Crystal	Space group	System	Theory	Calculated minimum direct energy gap [eV]	observed
KZnP	P63/mmc	-	HSE06	1.741	-
ZrSiC2	No. 156	ε_[11-20] = +1.2%, uniaxial	PW91	0.997	-
BaCu2S2	I4/mmm	-	PBE0	2.143	BaCu2S2 (α, Pnma): band gap = 2.3 eV
calcite-type GaBO3	R-3c	-	HSE06@PBE	6.041	-
zinc-blende AlP	F-43m	-1% uniaxial strain along [111]	GW (G0W0 from PBE)	4.129	unstrained AlP (F-43m): smallest direct gap = 3.62 eV (experimental value from Madelung's handbook)
hexagonal diamond Si	P63/mmc	+0.8% uniaxial strain along [11-20]	PBEsol	0.866	unstrained Si (Fd-3m): smallest direct gap = 3.38 eV (298 K, approximate, transition at zone centre, electromodulation reflectance)
MgAl2O4 spinel	Fd-3m	-2% uniaxial strain along [001]	HSE06@PBE	7.120	-
zinc-blende BP	No. 216	at 10 gigapascals	PBE0	5.142	BP (F-43m): smallest direct gap = 4.25 eV (film, photo- and electroreflectance)